Crystal & Symmetry & Case & Method & Remark & Result & experimental value \\
\hline
cubic calcium difluoride & - & sulfur on the fluorine site (S$_{\mathrm{F}}$), 1 of 32 replaced & r²SCAN0+D4 & - & theoretical largest spacing between adjacent energy levels near the Fermi level 6.167 eV; theoretical ε(lowest unoccupied) − ε(highest occupied) 0.000 eV; net μ$_{spin}$ per cell 1 μB; maximum site-projected spin moment 0.653 μB & undoped CaF2 (Fm-3m): band gap 12.0 eV \\
Hf$_{2}$S$_{4}$Te$_{2}$Zr & - & atomically thin sheet & HSE06@PBE & - & theoretical largest spacing between adjacent energy levels near the Fermi level 1.380 eV; theoretical ε(lowest unoccupied) − ε(highest occupied) 1.380 eV & - \\
W3MoS8 & P-6m2 & neutral S vacancy (site 3 of 4), 48-atom cell & GFN1-xTB (tight binding) & - & theoretical largest spacing between adjacent energy levels near the Fermi level 0.224 eV; theoretical ε(lowest unoccupied) − ε(highest occupied) 0.224 eV & Mo0.25W0.75S2 (alloy, P63/mmc): band gap 2.27 eV (1 layer, 300 K, scanning tunnelling spectroscopy) \\
CuAu-ordered GaP$_{0.5}$As$_{0.5}$ & - & +1% biaxial strain in the (001) plane & PBE & - & theoretical largest spacing between adjacent energy levels near the Fermi level 0.690 eV; theoretical ε(lowest unoccupied) − ε(highest occupied) 0.690 eV & unstrained GaP0.5As0.5 (alloy, F-43m): band gap 2.0 eV (300 K) \\
ordered MoSe$_{0.75}$S$_{1.25}$ & Cm, #8 & - & HSE06@PBE & - & theoretical largest spacing between adjacent energy levels near the Fermi level 1.317 eV; theoretical ε(lowest unoccupied) − ε(highest occupied) 1.317 eV & - \\
GeSi$_{2}$ & P-3m1, #164 & neutral fluorine at an interstitial site (F$_{\mathrm{i}}$), 24 atoms per supercell & PBEsol & - & theoretical largest spacing between adjacent energy levels near the Fermi level 0.326 eV; theoretical ε(lowest unoccupied) − ε(highest occupied) 0.000 eV & - \\
AlAsGa$_{2}$P$_{2}$ & P3m1, #156 & germanium on the phosphorus site (Ge$_{\mathrm{P}}$) (next to 3 Al and 1 Ga), 1 of 8 replaced & SCAN & - & theoretical largest spacing between adjacent energy levels near the Fermi level 1.128 eV; theoretical ε(lowest unoccupied) − ε(highest occupied) 0.000 eV & - \\
rock-salt RbH & Fm-3m & neutral H vacancy, 32-atom cell & PBEsol & - & theoretical largest spacing between adjacent energy levels near the Fermi level 2.016 eV; theoretical ε(lowest unoccupied) − ε(highest occupied) 0.349 eV & undoped RbH (Fm-3m): optical gap 4.91 eV (at an unstated temperature, by optical transmission) \\
titanium disulphide (TiS$_{2}$) & I4$_{1}$/amd, #141 & - & PBEsol0 & doubtful: the step to a band edge, which was taken from another method's bands, may not hold here & theoretical largest spacing between adjacent energy levels near the Fermi level 0.562 eV; theoretical ε(lowest unoccupied) − ε(highest occupied) 0.562 eV & TiS2 (P-3m1): band gap 0.3 eV (give or take 0.1, an indirect gap, at an unstated temperature, by angle-resolved photoemission, on a nearly stoichiometric sample) \\
indium gallium zinc oxide (InGaZnO$_{4}$) & R3m, #160 & cadmium on the gallium site (Cd$_{\mathrm{Ga}}$), 1 of 4 replaced & PBE & doubtful: the moment doesn't fit the electron count, so bands are partly filled on this k-mesh & theoretical largest spacing between adjacent energy levels near the Fermi level 1.022 eV; theoretical ε(lowest unoccupied) − ε(highest occupied) 0.000 eV & undoped InGaZnO4 (phase not stated): band gap 3.4 eV \\
Bi$_{2}$CaMg$_{2}$ & P-3m1, #164 & - & HSE06@PBE & - & theoretical largest spacing between adjacent energy levels near the Fermi level 1.145 eV; theoretical ε(lowest unoccupied) − ε(highest occupied) 1.145 eV & - \\
CdMgO$_{3}$Zn & P3m1, #156 & - & HSE06@PBE & - & theoretical largest spacing between adjacent energy levels near the Fermi level 2.520 eV; theoretical ε(lowest unoccupied) − ε(highest occupied) 2.520 eV & - \\
Al$_{2}$GaInO$_{6}$ & P-3m1, #164 & neutral missing oxygen atom (v$_{\mathrm{O}}$) (next to 3 Al), 30 atoms per supercell & HSE06@PBE & - & theoretical largest spacing between adjacent energy levels near the Fermi level 2.069 eV; theoretical ε(lowest unoccupied) − ε(highest occupied) 2.069 eV & - \\
tin monocarbide (SnC) & P3m1, #156 & - & HSEsol & - & theoretical largest spacing between adjacent energy levels near the Fermi level 1.739 eV; theoretical ε(lowest unoccupied) − ε(highest occupied) 1.739 eV & - \\
MgHfSi2O7 & C2 & - & r2SCAN & - & theoretical largest spacing between adjacent energy levels near the Fermi level 5.427 eV; theoretical ε(lowest unoccupied) − ε(highest occupied) 5.427 eV & - \\
spinel cobalt gallate & - & neutral lithium at an interstitial site (Li$_{\mathrm{i}}$), 28 atoms per supercell & HSE06 & doubtful & theoretical largest spacing between adjacent energy levels near the Fermi level 1.157 eV & CoGa2O4 (Fd-3m): optical gap 3.55 eV (single crystal, melt-grown bulk, ellipsometry) \\